When Mn3In2O8 (P-1, triclinic) is calculated with r²SCAN+U, the net moment is 0.2 μB/atom. We ran r2SCAN meta-GGA on Sc2Zn2Al (Immm) and found that its net moment is 0.0 μB/atom. When Rb2KF6 (Amm2, orthorhombic) is calculated with r2SCAN meta-GGA, the net moment is 0.0 μB/atom. When LiTa6O15 (Pmc21, orthorhombic) is calculated with r2SCAN meta-GGA, the net moment is 0.0 μB/atom. When BaU2S5 (I4/mcm, tetragonal) is calculated with r2SCAN meta-GGA, the net moment is 0.5 μB/atom. When Sr3Fe(CN)3 (P-3, trigonal) is calculated with r2SCAN meta-GGA, the net moment is 0.1 μB/atom. When K2AgCoF6 (C2/m, monoclinic) is calculated with r²SCAN+U, the net moment is 0.0 μB/atom. When Cs6Br3Cl2 (C2/m, monoclinic) is calculated with r²SCAN+rVV10, the net moment is 0.0 μB/atom. When Y6ZrO12 (R-3, rhombohedral) is calculated with r2SCAN meta-GGA, the net moment is 0.1 μB/atom. As measured, CuFeO2 (R-3m) has a saturation moment per atom of 1.25 μB (delafossite, rhombohedral, powder, in a saturating field, 8 K, pulsed-field magnetization). We ran HSEsol on delafossite CuFeO2 (remark: in its own antiferromagnetic order) and found that its net moment is 0.0 μB/atom. When CsYb2F7 (Cmmm, orthorhombic) is calculated with r2SCAN meta-GGA, the net moment is 0.2 μB/atom. When LaCu2O4 (I41/a, tetragonal) is calculated with r2SCAN meta-GGA, the net moment is 0.0 μB/atom. When La6CuAg (I4/mmm, tetragonal) is calculated with r2SCAN meta-GGA, the net moment is 0.0 μB/atom. When Ti2Pd4In3 (C2/m, monoclinic) is calculated with r2SCAN meta-GGA, the net moment is 0.1 μB/atom. When Pu4C2Cl5 (Immm, orthorhombic) is calculated with r2SCAN meta-GGA, the net moment is 1.0 μB/atom. When Y4IrTe3 (Cmmm, orthorhombic) is calculated with r²SCAN+rVV10, the net moment is 0.0 μB/atom. When NaLi2Cu2O4 (C2/m, monoclinic) is calculated with r2SCAN meta-GGA, the net moment is 0.0 μB/atom. We ran r2SCAN meta-GGA on CoInUS3 (Cmcm) and found that its net moment is 0.0 μB/atom. As measured, SmRh2 (Fd-3m) has a saturation moment per atom of 0.177 μB (cubic Laves). When cubic Laves phase SmRh2 is calculated with B3LYP (remark: 4f moments left out), the net moment is 0.0 μB/atom. As measured, Dy (P63/mmc) has a saturation moment per atom of 10.2 μB (extrapolated to 0 K). When hcp Dy is calculated with r²SCAN+rVV10 (remark: 4f moments left out), the net moment is 0.6 μB/atom. When Y5InSi2 (I4/mcm, tetragonal) is calculated with r2SCAN meta-GGA, the net moment is 0.0 μB/atom. When Ba3SrS (Pm-3m, cubic) is calculated with r²SCAN+rVV10, the net moment is 0.0 μB/atom. When Sr2La3Ti2O10 (Pm, monoclinic) is calculated with r²SCAN+U, the net moment is 0.0 μB/atom. We ran r²SCAN+U on K3Ag2CoF9 (P-1) and found that its net moment is 0.0 μB/atom. We ran r2SCAN meta-GGA on Cr3Ni13 (Amm2, orthorhombic) and found that its net moment is 0.4 μB/atom. When NaAg2VF8 (Pm, monoclinic) is calculated with r²SCAN+rVV10, the net moment is 0.0 μB/atom. We ran r²SCAN+rVV10 on Cs6Cl5 (C2/m, monoclinic) and found that its net moment is 0.0 μB/atom.